First-principles data

LaSc2Te4 (space group Pnma)
functional: r2SCAN+rVV10
bulk modulus B0: 57 GPa

orthorhombic LaInO3 (space group Pnma)
functional: HSE06
theoretical band gap Eg: 4.38 eV

MoTe6O6F30 (space group P-1)
functional: r2SCAN+D4
lattice energy (E_latt): 178.6 kJ mol⁻¹
E_latt (no dispersion correction): 58.2 kJ mol⁻¹

BiAlZnTe (space group R3m)
functional: HSE06
theoretical minimum direct band gap: 1.03 eV
theoretical band gap including spin-orbit coupling: 0.45 eV

quadruple perovskite Sn4Cu3SrO12
functional: harmonic phonons (r2SCAN+U, with PBEsol+U's Born charges)
lowest optical phonon frequency at Γ from r2SCAN+U (negative if imaginary): 117 1/cm
max. phonon frequency at q = 0 (r2SCAN+U, without NAC): 682 1/cm
lowest vibrational frequency among modes that double the unit cell (r2SCAN with Hubbard U, negative for an unstable mode): 95 1/cm
frequency of the most unstable phonon mode from r²SCAN+U (negative, or 0 if all modes are stable): 0 1/cm
phonon ω_max (r2SCAN+U): 703 1/cm
r²SCAN+U mean phonon frequency ⟨ω⟩: 350 1/cm

Ni2YSi (space group Pnma), (101) facet, no spin
functional: r²SCAN
surface energy per unit area: 1.52 J m-2

HfGe (space group Pnma), dilute V solute
functional: r²SCAN
enthalpy of solution of V: 0.22 eV
V solution enthalpy at saturation: 1.08 eV
volume change per V solute atom: -4.2 Å³

InBiSe3 (space group R3m)
functional: HSE06
theoretical band gap Eg: 1.22 eV
experiment: InBiSe3 (alloy, R-3m): band gap 0.85 eV (film, optical)

chalcopyrite magnesium germanium diarsenide, (110) facet
functional: r2SCAN+rVV10
semilocal electron affinity χ = E_vac − EC: 3.74 eV
semilocal ionisation potential IP = E_vac − EV: 5.19 eV

FeTeSe (space group P2_13)
functional: r²SCAN
modulus of rigidity (G): 36 GPa
tensile modulus: 86 GPa

Al2Mg2Te2S3 (space group P-3m1)
functional: r2SCAN+rVV10
bulk modulus B0: 36 GPa

InMg2SbN4 (space group Pc)
functional: r²SCAN
mass density: 5.07 g cm⁻³
ΔE vs. competing phases: 8 meV/atom
cohesive energy (E_coh): 3.88 eV atom⁻¹